Computed values

formula; space group; case; functional; remark; volume [Å³/atom]; observed
La₂RuAlO₆; P4/mmm; at a pressure of 8 GPa; DFT (LDA); -; 10.8; -
SrLi4CTe; R3m; -; AM05; -; 17.9; -
Ni₃GeSi₂; Pm; -2% axial strain in the [001] direction; DFT (LDA); -; 11.5; -
AuCuO; Cmme; at a pressure of 3 GPa; PET-OMat-S (machine-learned potential); doubtful: it relaxed to a cell whose proportions differ from the given one's by over 8%; 15.0; -
SiGe; P-6m2; -0.8% uniaxial strain along [11-20]; DFT-PBE; -; 21.9; -
diamond (C); -; -; optB88-vdW; -; 5.7; volume 5.67 Å³/atom (diffraction)
TaNbO₅; Pm; -; DFT-PBE; -; 14.1; -
ordered W₀.₅Mo₀.₅SSe; Cm; under biaxial strain of -1% in the (100) plane; PBE+D3(BJ); -; 18.2; -
VCrSe₂; C2/m; -; SevenNet-l3i5 (machine-learned potential); doubtful; 18.1; -
ordered Mg₀.₂₅Zn₀.₇₅O; I-42m; under biaxial strain of -0.75% in the (100) plane; rigid-ion Morse (force field); -; 11.7; -
GeBiSb3S7; P3m1; -; rVV10; -; 24.8; -
Mn6InGaC2; P4/mmm; +1.5% biaxial strain in the (001) plane; MACE-MPA-0 (machine-learned potential); -; 12.3; -
Zr₂VSe₃Te₃; P3m1; -; PBE+D3(BJ); -; 24.5; -
Si₂GeO₆; C2; -; vdW-DF2; -; 13.2; -
InGaPSb; R3m; -; DFT-PBE; -; 28.4; -
Co₉S₈; Fm-3m; -2% axial strain in the [001] direction; PET-OMat-S (machine-learned potential); -; 13.9; unstrained Co9S8 (Fm-3m): volume 14.39 Å³/atom (diffraction)
rutile NbO₂; -; -; CHGNet 0.3.0 (machine-learned potential); -; 12.2; NbO2 (I41/a): volume 11.69 Å³/atom (diffraction)
ordered Hf₀.₂₅Zr₀.₂₅Ti₀.₅O₂; Imm2; -; DFT-PBE; -; 11.8; -
MoFe6Co; P-6m2; -; DFT-PBEsol; -; 10.5; -
Ca₃ZrTi₂O₉; P4/mmm; -; rigid-ion Morse (force field); -; 12.4; -
HfZrSi2O8; P1; -; MACE-MPA-0 (machine-learned potential); -; 22.5; -
InGaPBi; R3m; -; PET-OMat-S (machine-learned potential); -; 29.8; -
A15 Nb₃Si; Pm-3n; -; PET-OMAD-S (machine-learned potential); -; 16.2; Nb3Si (Pm-3m): volume 18.79 Å³/atom (diffraction)
Nb6PtAu; Pm-3; -2.4% biaxial strain in the (001) plane; MACE-MPA-0 (machine-learned potential); -; 17.2; -
CsCl-type BeNi; -; under biaxial strain of +1.6% in the (001) plane; PET-MAD-S 1.6 (machine-learned potential); -; 8.8; -
Li₂FeCoP₂; P-4m2; under biaxial strain of -0.5% in the (001) plane; CHGNet 0.3.0 (machine-learned potential); -; 12.8; -
Na₂CoRuO₄; C2/m; under biaxial strain of +2.4% in the (100) plane; DFT-PBE; -; 11.2; -
O3-NaCoO₂; R-3m; -; DFT (r2SCAN); -; 9.4; -
NaAg₃Cr₂O₆; Pc; -; PBE+U; -; 13.5; -
TiSO₅; Pnma; +2% axial strain in the [010] direction; CHGNet 0.3.0 (machine-learned potential); -; 14.2; unstrained TiSO5 (Pnma): volume 12.95 Å³/atom (298 K, diffraction)
Cu; Fm-3m; +0.8% uniaxial strain along [111]; DFT-PBEsol; -; 11.3; unstrained Cu (Fm-3m): volume 11.79 Å³/atom (293 K, diffraction)
Ba₃FeN₃; P6₃/m; -; DFT (LDA); -; 20.8; -